Calculations on a Si substitutional on P in tetragonal MoPO5 (space group P4/n) (site fraction 1/4) with DFT (PBEsol) yield a net μ_spin per cell of 2.999 μB and a largest single-site spin moment (m_max) of 0.606 μB.
With Stillinger-Weber (force field), we obtain for rhombohedral Cd3ZnTeSe3 (space group R3m) a bulk modulus B0 of 55 GPa.
Calculations on a neutral S-on-Ni antisite in H2NiSO5 (space group C2/c) (36-atom cell) with DFT (PBE) yield a net μ_spin per cell of 6 μB and a largest single-site spin moment (m_max) of 1.637 μB.
With HSE06@PBE, we obtain for a 2D form of monoclinic Mo2S3Te (space group Cm) (1 ML) a calculated lowest direct band-gap energy E_dir of 2.042 eV.
Calculations on the monoclinic Hf4ZnSn (010) surface (space group C2/m) (7.3 Å thick film) with DFT (PBE) yield a N(E) within ~0.2 eV of EF of 0.903 states/eV per atom.
With HSE06 hybrid DFT, we obtain for the hexagonal LiI (10-10) surface (space group P63mc) (4.0 Å thick film) a calculated lowest direct band-gap energy E_dir of 5.703 eV. When LiI (P63mc) is measured, the optical gap is 6.12 eV (film, exciton spectrum).
Calculations on SnSi3 (space group P3m1) with DFT-LDA yield an E_form of 0.1 eV per atom.
Calculations on a 2D form of monoclinic Hf2SnS6 (space group C2/m) (1 ML) with r2SCAN meta-GGA (remark: doubtful: it includes the strain energy of another functional's geometry) yield an E_form of -1.4 eV per atom.
Calculations on a 2D form of orthorhombic Ge2SSe (space group Pmc21) (N = 2 layers) with r2SCAN meta-GGA (remark: doubtful: it includes the strain energy of another functional's geometry) yield a cleavage energy Ecl of 0.2 J m-2.
Calculations on orthorhombic In2GaAlSb4 (space group Pmm2) with DFT-LDA yield a θD from elastic constants of 230.0 K.
With PW91, we obtain for a Si substitutional on C (site 2 of 3) in monoclinic Zr8C3N5 (space group Cm) (site fraction 1/9) (remark: doubtful: it includes the strain energy of another functional's geometry) an energy of substitution of 3.4 eV.
With SevenNet-0 (machine-learned potential), we obtain for a C substitutional on N (next to 3 Si) in hexagonal Ge3Si3N8 (space group P-6) (site fraction 1/16) an energy of substitution of 3.3 eV.
With DFT (PBEsol), we obtain for 6H-SiC a unit cell dimension a of 3.080 Å and a cell parameter along the c axis of 15.12 Å. Experiment gives it a = 3.073, c = 15.079 Å (6H).
Calculations on a 2D form of monoclinic VSnSe4 (space group C2/m) (1 ML) with DFT-LDA (remark: doubtful) yield a work function φ of 5.6 eV.
With DFT (PBEsol), we obtain for an Ag substitutional on Pb in rhombohedral Pb2SeTe (space group R-3m) (site fraction 1/14) a unit cell dimension a of 4.395 Å, a cell parameter along the c axis of 21.54 Å, an average distance from the impurity site to the 6 nearest atoms of 2.947 Å and a change in average atomic volume of -2.494 %.
Calculations on a Co substitutional on Ni in cubic NiCu2 (space group Fm-3m) (site fraction 1/8) with DFT-LDA (remark: doubtful) yield a net μ_spin per cell of 0.450 μB and a largest single-site spin moment (m_max) of 0.917 μB.
Calculations on the theta-Al2O3 (100) surface (space group C2/m) (11.6 Å thick film) with DFT (PBEsol) yield an electron affinity χ of 2.9 eV. Measurements on Al2O3 (amorphous) find an electron affinity of 3 eV.
With PET-OMat-S (machine-learned potential), we obtain for Cd substituting for Sc in ScSbO4 (space group I-4) (1 in 8) an energy of substitution of 7.4 eV.
Calculations on a 2D form of orthorhombic Ta2NiS5 (space group Cmcm) (1 ML) with PBE+D3(BJ) yield a work function φ of 5.5 eV.
Calculations on the cubic Rb2SiF6 (110) surface (space group Fm-3m) (12.2 Å thick film) with DFT (PBEsol) yield an electron affinity χ of 1.3 eV.
Calculations on a neutral La vacancy in tetragonal LaCuOS (space group P4/nmm) (32-atom cell, chemical potentials of the pure elements) with PBE+D3 (remark: doubtful: it includes the strain energy of another functional's geometry) yield a ΔEf of 9.8 eV.
With DFT (PBE), we obtain for tetragonal NbCoNiSi2 (space group I-4m2) (remark: doubtful: it includes the strain energy of another functional's geometry) an E_form of -0.5 eV per atom.
With DFT (PBEsol), we obtain for a P substitutional on Si (site 1 of 2) in trigonal SnSiC2 (space group P3m1) (site fraction 1/8) (remark: doubtful) a net μ_spin per cell of 0.104 μB and a largest single-site spin moment (m_max) of 0.006 μB.
Calculations on the (010) surface of HfZrO4 (space group Cmmm) (13.8 Å film) with revPBE (remark: doubtful: it includes the strain energy of another functional's geometry) yield a surface energy per unit area of 0.7 J m-2.